- AlNbO4 [Imm2], +1% biaxial strain in the (001) plane: DFT (PBE) (remark: doubtful) orientationally averaged effective hole mass (harmonic average) 1.708 mₑ
- IrPdSi2 [Pmn2_1]: SCAN density of states within about 0.2 eV of the Fermi energy 0.167 states/eV per atom
- ZnGaAlSe4 [I-4], pressure: 1 GPa: PET-OMat-S+D3(BJ) (machine-learned potential) average volume per atom 23 Å3/atom
- CuGaO2 [P4mm]: PBE+D3(BJ) (remark: doubtful) length of lattice vector c 3.185 Å
- ordered ZnS0.5Se0.5 [P3m1]: DFT (PBEsol) (remark: without LO-TO splitting) highest-frequency Γ mode without LO–TO splitting 302 cm⁻¹
- rutile SnO2: SevenNet-0 (machine-learned potential) C44 74.27 GPa, Voigt-Reuss-Hill Poisson ratio ν_VRH 0.300 [experiment: C44 103 GPa (single crystal, ultrasonic pulse superposition), Poisson's ratio 0.29 (single crystal, Voigt-Reuss-Hill average of ultrasonic elastic constants)]
- ordered AlTe0.5Se0.5 [R3m]: PBE+D3(BJ) lowest Γ-point phonon frequency excluding acoustic modes (imaginary reported as negative) 54.42 cm⁻¹
- CaCu5-type LaCo5 [P6/mmm]: DFT (PBEsol) average volume per atom 14 Å3/atom [experiment: volume 14.96 Å³/atom (diffraction)]
- ordered Ta0.5Nb0.5W [F-43m]: r2SCAN meta-GGA average volume per atom 17 Å3/atom
- ScLuF6 [P2/m]: SevenNet-l3i5 (machine-learned potential) G_Hill 41.56 GPa, Young's modulus E in the Hill approximation 108.9 GPa, Voigt-Reuss-Hill Poisson ratio ν_VRH 0.310, speed of sound (longitudinal, polycrystalline) 5.352 km/s, polycrystalline shear wave velocity 2.809 km/s, elastic Debye temperature θD 396.2 K
- CdSnO2 [P4mm]: DFT (PBE) calculated direct band gap 1.104 eV
- BaZnVO4 [I4mm], pressure: 10 GPa: DFT-LDA average volume per atom 12 Å3/atom
- BiTe [R-3m], (0001)-plane biaxial strain: +2.25%, cell clamped out of plane: DFT (PBE) calculated energy band gap 0.0 eV
- ordered TaAs0.5P0.5 [Imm2], uniaxially strained by +4.5% along [010]: r2SCAN meta-GGA (remark: doubtful: the average over energy may be far from the value at the Fermi level itself, and can even change the other way) density of states within about 0.2 eV of the Fermi energy 0.125 states/eV per atom
- Ga2AlAs3 [P3m1], +1.6% (0001) biaxial strain: DFT (PBE) calculated energy band gap 0.3 eV
- MnFeCo2Ni4 [Pmm2]: DFT (PBEsol) a 3.494 Å, cell length b 3.502 Å, length of lattice vector c 6.980 Å, theoretical density 9.011 g/cc, average nearest-neighbor distance 2.452 Å, shortest Mn nearest-neighbour distance 2.473 Å